DFT results

When CrNbO4 (space group Cmmm) (start: HSE06) is calculated with G₀W₀@HSE06, the HSE06+G0W0 band gap is 2.37 eV, the minimum direct quasiparticle gap within a single spin channel (G_0W_0, HSE06 starting point) is 2.41 eV, the CBM exchange splitting (G0W0, HSE06 starting point) is 0.00 eV and the exchange splitting of the valence band maximum from G0W0 on top of HSE06 is 0.00 eV. Experimentally, CrNbO4 (alloy, P42/mnm) has a band gap of 2.39 eV (UV-vis diffuse reflectance).

We ran G₀W₀@HSE06 on Mn2FeO3 (space group C2/m) (start: HSE06) and found that its HSE06+G0W0 band gap is 2.35 eV, its minimum direct quasiparticle gap within a single spin channel (G_0W_0, HSE06 starting point) is 2.37 eV, its CBM exchange splitting (G0W0, HSE06 starting point) is 0.00 eV and its exchange splitting of the valence band maximum from G0W0 on top of HSE06 is 0.00 eV.